Simulation summary

According to GGA-PBEsol, rutile WO2 (P42/mnm) (+1% biaxial strain in the (100) plane) has an average DOS within approximately ±0.2 eV of the Fermi level of 0.265 states/eV per atom, a direction-averaged Drude plasma frequency of 4.242 eV, a direction-averaged resistivity scaling figure of merit (ρ<sub>0λ</sub>) of 15.74 10⁻¹⁶ Ω m², an E(ε) − E(0) of 2.534 meV per atom and a ⟨σ<sub>∥</sub>⟩ (tension positive) of 3.672 GPa.
According to r²SCAN, Cs1 Pb2 Rb1 S1 Te2 (Cm) has a calculated bandgap energy of 1.2 eV.
According to GGA-PBEsol, Ag3 Br6 Lu1 (R3) (on the lattice of Na3LuBr6) has a lowest q = 0 optical phonon frequency ν<sub>opt</sub> (minus sign if imaginary) of 22.40 1/cm, a mean electronic dielectric constant ε<sub>∞</sub> of 4.263, a static refractive index n(0) averaged over directions of 2.065 and a n<sub>e</sub> − n<sub>o</sub> of -0.289.
At the PET-MAD-S 1.6 (machine-learned potential) level, Ga1 Mg1 Sc1 Se2 Te2 (C2) shows a volume of 31 Å3/atom.
At the PET-MAD-S 1.6 (machine-learned potential) level, N2 Nb1 Zr1 (P4/mmm) (remark: doubtful: the cell and its end members may not have kept one structure) shows a ZrN–NbN mixing energy (Fm-3m endmembers as reference) of 33.48 meV per atom.
At the GGA-PBEsol level, Cu1 Sb1 Te1 (Pmn2<sub>1</sub>) (on the lattice of NiSbTe) shows a calculated bandgap energy of 0.0 eV.
According to mBEEF, fluorite-type NiSi<sub>2</sub> (+4.5% shear strain between [110] and [001]) has an average DOS within approximately ±0.2 eV of the Fermi level of 0.287 states/eV per atom, a mean Fermi velocity ⟨v<sub>F</sub>⟩ of 6.412 10⁵ m/s, an E(ε) − E(0) of 4.848 meV per atom and a τ of 2.718 GPa.
According to HSE, Al1 C1 Mo2 (R-3m) has an average DOS within approximately ±0.2 eV of the Fermi level of 0.819 states/eV per atom and a mean Fermi velocity ⟨v<sub>F</sub>⟩ of 3.760 10⁵ m/s.
According to GGA-PBEsol, Al1 Cu1 Ti1 (P6<sub>3</sub>/mmc) has a ΔE<sub>f</sub> of -0.3 eV/atom.
At the r²SCAN level, Ge3 Ni2 Sn1 (Pn-3m) shows a ΔE<sub>f</sub> of -0.1 eV/atom.
At the r²SCAN level, IrCu (I41/amd) (on the lattice of IrRh) shows an e-ph resistivity at 300 K (I ∥ ab) of 25.37 μΩ·cm, a phonon-limited resistivity along the c axis at 300 K of 34.97 μΩ·cm, an electron-phonon interaction constant lambda of 0.434 and an electronic mean free path at T = 300 K of 4.006 nm.
According to PET-OMAD-S (machine-learned potential), Ag1 Ge1 S4 Sc1 (I-4) (on the lattice of AgAlGeS4) has a lowest q = 0 optical phonon frequency ν<sub>opt</sub> (minus sign if imaginary) of 46.93 1/cm.
According to MACE-MPA-0 (machine-learned potential), Ba2SrTi3O9 (P3m1) has a ΔE<sub>f</sub> of -3.2 eV/atom.
According to PET-OMAD-S (machine-learned potential), Mg1 O3 Zn2 (Immm) has an average κ<sub>L</sub> at 300 K of 9.476 W m-1 K-1 and an average κ<sub>L</sub> at 300 K (isotopically pure) of 9.595 W m-1 K-1.
According to GGA-PBEsol, Pd2 Ta1 (Cmcm) (+1.6% biaxial strain in the (001) plane) has a lowest q = 0 optical phonon frequency ν<sub>opt</sub> (minus sign if imaginary) of 51.54 1/cm.
At the GW (G₀W₀@HSE06) level, Cu2 S3 Se1 Sn1 Zn1 (P1) (-1% uniaxial strain along [010]) shows a calculated direct gap E<sub>g</sub>,dir of 1.023 eV.
At the r²SCAN level, As4 Si1 Sn1 Zn2 (I-42m) (-1.6% biaxial strain in the (001) plane) shows a volume of 23 Å3/atom.
At the r²SCAN level, H3 Na2 Rb1 (Immm) (+1.5% uniaxial strain along [001]) shows an E(ε) − E(0) of 0.399 meV per atom and a σ (uniaxial, tension positive) of 0.458 GPa.
At the HSE06+D3(BJ) level, PdPtSn2S8 (P-1) (+3.6% biaxial strain in the (100) plane, other dimensions held) shows a calculated bandgap energy of 1.0 eV.
At the PET-OMat-S (machine-learned potential) level, Ta3Sn (Pm-3n) (-3.6% biaxial strain in the (001) plane, other dimensions held) shows an E(ε) − E(0) of 65.81 meV per atom and a ⟨σ<sub>∥</sub>⟩ (tension positive) of -17.34 GPa.
At the LDA level, Ag1 Cu1 Zn1 (P3m1) shows an average DOS within approximately ±0.2 eV of the Fermi level of 0.254 states/eV per atom and a mean Fermi velocity ⟨v<sub>F</sub>⟩ of 11.18 10⁵ m/s.
At the MACE-MPA-0+D3(BJ) (machine-learned potential) level, Ag1 Li1 O4 Sr2 (P4/mmm) shows a bulk elastic modulus of 86 GPa.
At the r²SCAN level, O4 Pb1 Sr2 (I4/mmm) shows a calculated bandgap energy of 1.9 eV. In the lab, O4 Pb1 Sr2 (Pbam) shows an optical gap of 1.75 eV (roughly, at room temperature, by diffuse reflectance, on a powder).
According to HSE06+D3(BJ), In3GaSe2S2 (R3m) (at 4.5 GPa) has a volume of 23 Å3/atom.
At the r2SCAN+D3(BJ) level, Mo1 S3 Ta1 Te1 (P3m1) (+2% biaxial strain in the (0001) plane, other dimensions held) (remark: doubtful: two programs disagree under rVV10) shows an average DOS within approximately ±0.2 eV of the Fermi level of 0.234 states/eV per atom.
According to TM, Cu2 O2 Sr1 (I4<sub>1</sub>/amd) (+2% uniaxial strain along [001]) has an E(ε) − E(0) of 2.489 meV per atom and a σ (uniaxial, tension positive) of 2.756 GPa.
According to GGA-PBEsol, Ru1 Ti1 (R-3m) has a C33 of 357.5 GPa, a C44 of 137.7 GPa, a frequency of the highest optical mode at Γ in the computed cell of 281.2 1/cm, a polycrystalline Poisson's ratio ν (Hill average) of 0.288, a longitudinal sound velocity v<sub>l</sub> (polycrystalline) of 6.655 km/s and a shear sound speed (polycrystalline) of 3.628 km/s.
According to GGA-PBEsol, La1 Na2 Sb1 Te4 (P2/m) has a shear sound speed (polycrystalline) of 1.751 km/s and a Debye temperature from elastic constants of 182.2 K.
At the GGA-PBEsol level, As1 Au1 Ge1 (R3m) (remark: doubtful: the gap is so narrow that the bands may be inverted) shows a reciprocal of the direction-averaged inverse hole effective mass of 0.201 m0.
At the r²SCAN level, Al4N3As (Pmm2) shows a lowest q = 0 optical phonon frequency ν<sub>opt</sub> (minus sign if imaginary) of 134.6 1/cm.
According to BEEF-vdW, Si2CGe (Pmn21) (+1.2% uniaxial strain along [010]) has a volume of 15 Å3/atom.
According to GGA-PBEsol, Au1 Li3 Se2 (R-3c) (remark: without LO-TO splitting) has a highest optical phonon frequency at Γ of 319 1/cm.